| Compound | Space group | System | Theory | Cell volume per atom [A^3/atom] | experiment |
|---|---|---|---|---|---|
| KInSe2 | I-4m2 | - | PET-OMat-S+D3(BJ) (machine-learned potential) | 29.2 | KInSe2 (C2/c): volume 31.17 Å³/atom (diffraction) |
| ordered Sn₀.₁₂₅Ge₀.₁₂₅Si₀.₇₅ | No. 25 | - | GFN1-xTB (tight binding) | 23.3 | - |
| MgPdAu6 | I4/mmm | - | EAM (force field) | 17.0 | - |
| SnZrS₄ | No. 164 | 1/1 superlattice | r2SCAN+rVV10 | 22.9 | - |
| GaBP₂ | No. 156 | ε_biax = +1.5% in the (0001) plane | DFT-r2SCAN | 16.2 | - |
| caesium auride | No. 225 | - | DFT-PBEsol | 44.8 | CsAu (Pm-3m): volume 38.71 Å³/atom (diffraction) |
| CsCdTlCl6 | P312 | - | DFT-HSE06 | 35.3 | - |
| WTa₂N₃ | No. 190 | - | OFR2 | 11.2 | - |
| Sn₂GaTi₆ | No. 189 | - | DFT-r2SCAN | 18.2 | - |
| GaIn₃N₂SbP | No. 8 | - | PET-OMAD-S (machine-learned potential) | 20.6 | - |
| NiB₄ | No. 166 | ε_biax = -2% in the (0001) plane | DFT (LDA) | 6.9 | - |
| reidite (zirconium orthosilicate) | No. 88 | - | DFT-PBEsol | 9.8 | volume 9.81 Å³/atom (diffraction) |
| PdIr₂Ba | No. 160 | - | HISS | 22.8 | - |
| Ta3Se2 | I4/mmm | - | rVV10 | 20.2 | - |
| ordered Sn₀.₂₅Si₀.₇₅ | No. 63 | ε_biax = -3% in the (001) plane | DFT-r2SCAN | 22.5 | - |
| ordered Ge₀.₂₅Si₀.₇₅O₂ | No. 81 | - | DFT-PBEsol | 15.2 | - |
| ordered Cs₀.₅K₀.₅MgSb | No. 99 | - | DFT (LDA) | 32.4 | - |
| Zr4C2SbTe | P-6m2 | - | DFT-r2SCAN | 18.2 | - |
| SnSrCl₆ | No. 225 | - | DFT-HSE06 | 37.8 | - |
| La2Ni2Al | Immm | - | MACE-MPA-0 (machine-learned potential) | 21.1 | - |
| ordered Mg₀.₅Cd₀.₅SiSb₂ | No. 82 | - | PET-OMat-S (machine-learned potential) | 31.1 | - |
| Na₂KSb | No. 225 | ε_biax = +0.8% in the (001) plane | DFT-PBEsol | 28.6 | - |
| HfV3Si2C2 | P3m1 | - | DFT-PBEsol | 12.0 | - |
| Cu₃InY₂ | No. 99 | - | DFT-PBEsol | 18.7 | - |